Computed values

- dyscrasite (Ag₃Sb) (Pmm2): r2SCAN (remark: without LO-TO splitting) highest phonon wavenumber at q = 0 (without LO–TO splitting) 146 cm⁻¹
- Mn (Im-3m): revPBE (remark: not the ground state) D(E) averaged from about 0.2 eV below to about 0.2 eV above EF 2.043 states/eV per atom, mean carrier speed at the Fermi energy 2.523 10⁵ m/s, spin polarisation of the electronic states near the Fermi level 59.64 %, maximum site-projected spin moment 0.896 μ_B [experiment: Mn (I-43m): ordered moment = 0.6 μB (for Mn)]
- PtMn (P4/mmm): PBE (remark: not the ground state; without LO-TO splitting) highest phonon wavenumber at q = 0 (without LO–TO splitting) 209 cm⁻¹
- InAlSe₃ (R32): MACE-MPA-0 (machine-learned potential) wavenumber of the lowest-lying optical phonon at the Brillouin zone centre (negative if imaginary) 47.34 cm⁻¹
- TiGeO₄ (Pmn2₁), same cell size and shape as SnGeO₄: PBE hole conductivity effective mass (directional harmonic mean) 1.713 m₀
- MgScSe2I (I-4m2): PET-MAD-S 1.6+D3(BJ) (machine-learned potential) wavenumber of the lowest-lying optical phonon at the Brillouin zone centre (negative if imaginary) 40.48 cm⁻¹
- Li₂TiWO₆ (R3), uniaxially strained by -0.75% along [0001]: PET-OMAD-S (machine-learned potential) E_strain 0.346 meV per atom, σ_uniaxial (tensile > 0) -1.505 GPa
- VWSSe3 (P3m1), on the lattice of NbWSSe3: rev-vdW-DF2 D(E) averaged from about 0.2 eV below to about 0.2 eV above EF 0.350 states/eV per atom, spin polarisation of the electronic states near the Fermi level -49.25 %, maximum site-projected spin moment 0.751 μ_B